According to PBEsol, ordered In$_{0.25}$Al$_{0.75}$N in No. 156 (+2% (0001) biaxial strain) has an average electron effective mass of 0.26 mₑ.
According to vdW-DF-cx, La4N2Te3 in Pnnm has an average electron effective mass of 0.64 mₑ.
At the PBE level, HfTaC2 in R3m shows a density of 10.57 g/cm³, a ⟨d$_{NN}$⟩ of 2.092 Å, a lattice parameter along the a axis of 3.492 Å, a lattice parameter c of 17.12 Å and an average distance from the Hf site to its 4 nearest neighbors of 2.183 Å. When Ta0.5Hf0.5C (alloy, rock salt, Fm-3m) is measured, the density is 13.6 g/cm³ (X-ray diffraction).
At the PBEsol level, CoNi3B2 in Fmm2 (remark: doubtful: it includes the strain energy of another functional's geometry) shows an E$_{form}$ of -0.3 eV per atom.
According to MEAM (force field), MnFeCo$_3$Ni$_3$ in No. 99 (ε_[001] = +3%, uniaxial) has a mean atomic volume of 11 Å³/atom.
At the HSE06@PBE level, WTeO$_6$ in No. 123 shows a calculated E$_g$ of 2.1 eV.
At the PBEsol level, a sheet of WTiS$_3$Se shows a density of states within about 0.2 eV of the Fermi energy of 0.556 states/eV per atom.
According to r²SCAN, cubic Laves phase ScAl$_2$ ((001)-plane biaxial strain: +4.5%, cell clamped out of plane) (remark: without LO-TO splitting) has a highest optical phonon frequency at Γ of 411 cm^-1.
According to PBE, TiNb$_2$N$_3$ in No. 139 has a density of states within about 0.2 eV of the Fermi energy of 0.473 states/eV per atom, a Voigt–Reuss–Hill shear modulus of 156.5 GPa, a VRH-averaged elastic modulus E of 399.8 GPa, an elastic stiffness constant C$_{11}$ of 498.4 GPa, an elastic stiffness constant C$_{12}$ of 270.1 GPa and an elastic stiffness constant C$_{13}$ of 128.5 GPa.
At the PBEsol level, InGa$_2$P$_2$As in No. 156 (at 4 GPa) shows a mean atomic volume of 22 Å³/atom.
According to PET-MAD-S 1.6 (machine-learned potential), ScAuSi in No. 187 (-0.5% (0001) biaxial strain) has an energy relative to the unstrained structure of 0.660 meV per atom and a mean in-plane stress (negative in compression) of -1.238 GPa.
According to PBE, AuIn in No. 225 has a bulk elastic modulus of 61 GPa.
At the mBJ level, LuYTa$_2$O$_8$ in No. 3 shows a calculated minimum direct band gap of 5.590 eV.
According to PBEsol, SrPbZr$_2$O$_6$ in No. 121 has a mean atomic volume of 14 Å³/atom.
According to PBEsol, HfTa$_5$C$_6$ in No. 164 has a lattice parameter along the a axis of 3.159 Å, a lattice parameter c of 15.47 Å, a density of 14.34 g/cm³, a ⟨d$_{NN}$⟩ of 2.227 Å, a distance from carbon to the closest atom in its first coordination shell of 2.220 Å and a first-shell C bond distance (max.) of 2.277 Å.
At the r²SCAN level, AgTe2Se in I4/mmm (-1.5% uniaxial strain along [001]) shows a Fermi-surface average of v$_F$ of 7.881 10⁵ m/s and an axial stress under uniaxial loading (tensile positive) of -1.039 GPa.
According to r²SCAN, ordered Ga$_{0.5}$Al$_{0.5}$P in No. 8 (ε_[010] = -1.2%, uniaxial) has a mean atomic volume of 20 Å³/atom.
At the PBEsol level, rock-salt LaS in No. 225 (at 1.5 GPa) shows a density of states within about 0.2 eV of the Fermi energy of 0.528 states/eV per atom, a Fermi-surface average of v$_F$ of 7.454 10⁵ m/s and a melting temperature of 2848 K. When LaS (NaCl type, Fm-3m) at ambient pressure is measured, the melting point is 2325 °C.
According to r²SCAN, NbSi$_4$C$_5$ in No. 119 has a Fermi-level density of states of 0.328 states/eV per atom.
At the PET-MAD-S 1.6 (machine-learned potential) level, TaSbO$_5$ in No. 107 shows a lowest zone-center optical phonon frequency (negative if imaginary) of -160.3 cm^-1.
At the GFN1-xTB (tight binding) level, alpha-Ti shows a mean atomic volume of 18 Å³/atom. Measurements on Ti (P63/mmc) find a volume of 17.64 Å³/atom (diffraction).
At the PBEsol level, Au$_2$Ag$_3$In$_5$Bi$_2$ in No. 8 (constrained to the Au$_2$Ag$_3$In$_5$Sn$_2$ lattice) shows a density of states within about 0.4 eV of the Fermi energy of 0.377 states/eV per atom.
At the PBE level, cubic CsPbBr$_3$ (+0.75% (001) biaxial strain) shows an average electron effective mass of 0.23 mₑ.
According to PET-OMAD-S (machine-learned potential), MgInP$_2$C$_2$ in No. 25 has a mean atomic volume of 17 Å³/atom.